Compound	Space group	System	Functional	Remark	Result	lab value
Cd3Se2Te	C222	-	DFT-LDA	-	calculated bandgap 0.22 eV	-
Fe4Ag5	I4/mmm	-	r2SCAN meta-GGA	-	net magnetic moment μ 1.28 μ_B/atom	-
EuGe2-type barium disilicide	-	-2.4% uniaxial strain along [11-20]	r2SCAN meta-GGA	-	V/N 25.3 A^3/atom	unstrained BaSi2 (P-3m1): volume = 25.20 Å³/atom (diffraction)
Sr2As	I4/mmm	-	HSE06 hybrid DFT	-	calculated bandgap 0.00 eV	-
InGaP2	C2/m	-	PET-OMAD-S (machine-learned potential)	-	V/N 18.3 A^3/atom	-
V3Ni2	I4/mmm	-	r2SCAN meta-GGA	-	DOS near E_F (about ±0.2 eV) 0.870 states/eV per atom	-
WC-type ruthenium monoboride	-	+2.4% biaxial strain in the (11-20) plane	r2SCAN meta-GGA	-	(11-20) out-of-plane strain -1.349 %	-
MgPtGa3	I4mm	-	AM05	-	enthalpy of formation -0.41 eV atom⁻¹	-
Ba2GaO3Br	P4/nmm	-	DFT (PBEsol)	-	CBM effective mass 0.35 m_e	-
Sr2AuO2Br	R-3m	-	HSE06 hybrid DFT	-	calculated bandgap 3.85 eV	-
LaInO3 (lanthanum indate)	P6_3/mmc	-1.2% biaxial strain in the (0001) plane	PET-OMat-S (machine-learned potential)	-	E_strained − E_unstrained 2.517 meV atom⁻¹; mean in-plane stress σ_∥ (positive = tensile) -2.162 GPa	-
Ga3PAs2	P3m1	+1% uniaxial strain along [0001]	MACE-MPA-0+D3(BJ) (machine-learned potential)	-	V/N 22.1 A^3/atom	-
TiV	P2_1/m	-	r2SCAN meta-GGA	-	V/N 15.2 A^3/atom	-
AlSe (aluminum monoselenide)	Pnnm	-	r2SCAN+D4	-	softest optical mode frequency at q = 0 (negative if unstable) 56.55 cm-1; average electronic part of the relative permittivity 6.061; mean long-wavelength refractive index 2.462	-
Ca2CuO3 (dicalcium cuprate)	Immm	-	DFT (PBEsol)	-	bulk modulus 123 GPa	-
Pd3Rh	Pm-3m	-	PBEsol+SOC	-	DOS near E_F (about ±0.2 eV) 1.819 states/eV per atom	-
SrSnF6	R-3m	-	r2SCAN meta-GGA	-	CBM effective mass 0.59 m_e	-
NaAlSe2	C2/c	-1.6% biaxial strain in the (001) plane	DFT (PBEsol)	-	softest optical mode frequency at q = 0 (negative if unstable) 65.97 cm-1	-
Ag3BiSe4	C2/m	-	r2SCAN meta-GGA	-	DOS near E_F (about ±0.2 eV) 0.381 states/eV per atom	-
Os3RuSe8	R-3	-	DFT (PBEsol)	-	aggregate compressional wave velocity V_P 5.608 km s⁻¹; aggregate shear-wave velocity V_S 3.289 km s⁻¹; Debye temperature from elastic constants 418.5 K	-
ZnAl2SnO6	R3	-	MACE-MPA-0 (machine-learned potential)	-	second-order elastic constant C44 70.74 GPa; Poisson's ratio from the Hill-averaged bulk and shear moduli 0.299; aggregate compressional wave velocity V_P 7.363 km s⁻¹; aggregate shear-wave velocity V_S 3.942 km s⁻¹; Debye temperature from elastic constants 605.9 K	-
KGaO2	I-42d	-	SevenNet-0 (machine-learned potential)	without LO-TO splitting	maximum zone-center phonon frequency (no LO-TO splitting) 719 cm-1	-
H4NBr phase III	-	-	r2SCAN+D3(BJ)	-	softest optical mode frequency at q = 0 (negative if unstable) 73.53 cm-1	-
Mg2STe	P3m1	+0.75% biaxial strain in the (0001) plane	CAM-B3LYP	-	V/N 28.0 A^3/atom	-
C	Fd-3m	-1.2% uniaxial strain along [111]	DFT-LDA	-	V/N 5.5 A^3/atom	unstrained C (Fd-3m): volume = 5.67 Å³/atom (283 K, diffraction)
Cd2HgSe3	Cc	-1.5% biaxial strain in the (001) plane	HSEsol	-	calculated bandgap 0.85 eV	-
TaAu5	C2/m	-	PET-OMAD-S (machine-learned potential)	-	enthalpy of formation -0.03 eV atom⁻¹	-
L21 AuAgZn2	-	-	HSE06 hybrid DFT	-	DOS near E_F (about ±0.2 eV) 0.205 states/eV per atom; Fermi-surface average of v_F 16.50 10⁵ m/s	-
Mg2ZrCu	P4/mmm	-	SevenNet-0 (machine-learned potential)	doubtful: it relaxed to a cell whose proportions differ from the given one's by over 8%	softest optical mode frequency at q = 0 (negative if unstable) 69.79 cm-1	-
NaAlPb2O6	R3	-	DFT (PBEsol)	doubtful	ε_s 15.0	-
Hf4AgCu	P4/mmm	-	DFT (PBEsol)	-	V/N 19.0 A^3/atom	-
Pb4Cd2Se5Te	P-3m1	-0.75% biaxial strain in the (0001) plane	PET-MAD-S 1.6 (machine-learned potential)	-	V/N 28.0 A^3/atom	-